Computed values

At the r²SCAN level, He at an interstitial site (He_i) in Pd2Lu4N [Fd-3m] (remark: in a cell of 28 atoms) shows a binding energy of a single interstitial He atom of -2.11 eV and a V(host + one He atom) − V(host) of 6.4 Å3.
At the r²SCAN level, Ti9Mg6N16 [P2/m] shows a K0 of 205 GPa.
According to r²SCAN, Mg3P2O8 [P21/c] has an enthalpy of formation of -2.8 eV per atom. In the lab, Mg3P2O8 (farringtonite, P21/c) shows a formation enthalpy of -3780.7 kJ/mol (298 K).
According to HSE, Ta4CaO11 [P6322] has a calculated band gap Eg of 5.2 eV. Measurements on it find a band gap of 4.5 eV (optical transmission).
At the r2SCAN+rVV10 level, Cs7SiAs7SeS14 [P1] shows a shear elastic modulus of 6 GPa and a Young's modulus of elasticity of 16 GPa.
According to HSE, HfKAsSe [R3m] has a calculated smallest direct gap of 2.00 eV and a calculated electronic band gap Eg with SOC included of 0.96 eV.
According to r²SCAN, SnAlF7 [Imma] has an atomic volume of 14 Å^3/atom.
At the scattering in proportion to the density of states in r2SCAN with spin-orbit coupling level, K3Cu3W2S7 [P21] (temperature: 300) shows a Seebeck coefficient α (no doping, 300 K, 1/τ ∝ DOS) of -130 uV/K.
According to r2SCAN+U, Ba16Cu7ThHfTe7O48 [P4/mmm] has a calculated band gap Eg of 1.0 eV.
At the r²SCAN level, Ca3PN [Pnma] shows a calculated density of 2.63 g cm⁻³, an energy relative to competing phases of -104 meV atom⁻¹ and a crystal binding energy relative to isolated atoms of 4.13 eV per atom.
According to r²SCAN, Hf2BaN3 [P-3m1] has a magnetic moment of 0.0 μB per atom.
According to r²SCAN, AgCaN [I4/mmm] has an enthalpy of formation of -0.5 eV per atom.
According to r²SCAN, Al18AuPtBa5 [Cm] has a calculated band gap Eg of 0.0 eV.
At the r²SCAN level, Al4Ga2O9 [P-3c1] shows an atomic volume of 9 Å^3/atom.
At the rev-vdW-DF2 level, Cu3Ga3Al2N2H6Se9 [C2] shows an enthalpy of formation of -0.5 eV per atom.
At the r²SCAN level, Ga2HgPt6Mg3 [P4/mmm] shows a shear elastic modulus of 64 GPa and a Young's modulus of elasticity of 169 GPa.